Calculated properties

formula & symmetry & system & functional & remark & result & measured \\
\hline
SrZn$_{11}$ & I4$_1$/amd & mercury replacing zinc (Hg$_{Zn}$) (site 1 of 3), 1 in every 22 substituted & optB88-vdW & - & electronic density of states near the Fermi level (within about 0.4 eV) 0.193 states/eV per atom & - \\
stannite CZGeS & - & bismuth replacing germanium (Bi$_{Ge}$), 1 in every 4 substituted & GGA-PBEsol & - & substitution energy E$_{sub}$ 1.39 eV & - \\
InIr$_4$Sb$_3$Sr$_2$ & C222 & germanium replacing antimony (Ge$_{Sb}$) (4-fold site), 1 in every 9 substituted & SOGGA11 & - & electronic density of states near the Fermi level (within about 0.4 eV) 0.555 states/eV per atom & - \\
Ir2Co & - & (110) film, about 9 Å thick ({100} on the underlying cubic axes), with Rh for the outermost Co & HSE06 hybrid DFT & - & electronic density of states near the Fermi level (within about 0.2 eV) 0.696 states/eV per atom; spin polarization P close to the Fermi level -17.97 %; maximum atom-resolved spin moment 2.271 μB & - \\
As$_4$Ca$_3$Hg$_2$ & C2/m & - & r2SCAN meta-GGA & - & unit-cell edge length a 15.77 Å; b-axis length 4.392 Å; c-axis length 6.784 Å; calculated density 6.300 g/cm3; average nearest-neighbor distance ⟨d$_{NN}$⟩ 2.762 Å; angle between the a and c axes of the conventional cell 112.9 deg & - \\
Ba$_2$Cu$_3$O$_5$ & Cmmm & neutral missing oxygen atom (v$_{O}$) (site 3 of 3), 50-atom supercell & r2SCAN meta-GGA & - & electronic density of states near the Fermi level (within about 0.4 eV) 0.251 states/eV per atom & - \\
Be2Zn3SSe4 & Cm & (010) surface, 3.8 Å film & HSE06 hybrid DFT & - & calculated E$_g$^dir 4.021 eV & - \\
N$_2$Sc$_3$Sn$_2$Zr & P3m1 & niobium replacing zirconium (Nb$_{Zr}$), 1 in every 4 substituted & GGA-PBEsol & - & substitution energy E$_{sub}$ 1.05 eV & - \\
NiPt$_2$Si$_3$Ti$_3$ & P3m1 & neutral missing nickel atom (v$_{Ni}$), 36-atom cell, chemical potentials of the pure elements & optB88-vdW & doubtful: it includes the strain energy of another functional's geometry & formation energy 2.25 eV & - \\
D019 Fe$_3$Sn & - & - & GGA-PBEsol & - & electronic density of states near the Fermi level (within about 0.4 eV) 0.780 states/eV per atom; spin polarization P close to the Fermi level -24.56 %; maximum atom-resolved spin moment 2.217 μB & ordered moment 2.2 μB (for Fe, saturation magnetisation) \\
IO$_2$PbSb & - & (110) film, ca. 11 Å thick, in the ordered crystal's own setting, outermost I sites occupied by Cl & r2SCAN meta-GGA & - & conduction band minimum below the vacuum level 3.13 eV & - \\
AsCrSe & P2$_1$3 & neutral hydrogen at an interstitial site (H$_{i}$), 24-atom supercell & PBEsol+DMFT & - & maximum long-time d-shell magnetic moment in the paramagnetic phase 3.352 μB; highest instantaneous on-site magnetic moment of the d electrons 3.558 μB & - \\
CuGeSc (10$\bar{1}$0) surface & P$\bar{6}$2m & 16.7 Å thick film & GGA-PBEsol & - & calculated E$_{gap}$ 0.00 eV & - \\
Hg$_2$Se$_3$Te$_2$Zn$_3$ & Cm & iron replacing zinc (Fe$_{Zn}$) (site 1 of 3), 1 in every 9 substituted & r2SCAN meta-GGA & - & substitution energy E$_{sub}$ 1.24 eV & - \\
Hf5TiN6 & P2/m & C substituting for N (site 4 of 4), 1 in 12 & GGA-PBEsol & - & electronic density of states near the Fermi level (within about 0.4 eV) 0.320 states/eV per atom & - \\
Sr2CaIn2As4 & C2/m & (110) surface, 8.1 Å film & WC & - & VBM depth below vacuum 4.07 eV & - \\